formula, space group, case, lab value, method, remark, result
scheelite-type CaWO4, -, -, -, RPBE, the highest of several in any direction, Γ-point LO phonon wavenumber 858 cm^-1
monoclinic BaSnS2, P2_1/c, -, volume 28.57 Å³/atom (diffraction), vdW-DF-cx, -, V/N 28.1 Å^3/atom
tetragonal LaCuOS, P4/nmm, structure from r2SCAN relaxation, "band gap 3.14 eV (tetragonal, direct)", PBE0, -, calculated bandgap energy 3.60 eV
orthorhombic Na2SiO3, Cmc2_1, -, formation enthalpy -1554.9 kJ/mol (298 K), DFT-PBE, -, formation enthalpy -2.34 eV atom⁻¹
SiS2-type BeBr2, -, -, "a = 5.569, b = 10.405, c = 5.543 Å (diffraction, on the paper's own axes)", rVV10, -, lattice parameter a 5.473 Å; b lattice parameter 10.318 Å; cell length c 5.583 Å
monoclinic Ag2In2GeSe6, Cc, -, -, DFT (r2SCAN), -, cohesive energy 3.16 eV atom⁻¹
tetragonal La3Si2, P4/mbm, -, -, revTPSS, -, V/N 27.4 Å^3/atom
orthorhombic MgFe2O4, Imma, -, "MgFe2O4 (Fd-3m): formation enthalpy -349.9 kcal/mol, or -2.168 eV/atom (298 K)", r2SCAN+D3, D3 may have made this false, formation enthalpy -2.11 eV atom⁻¹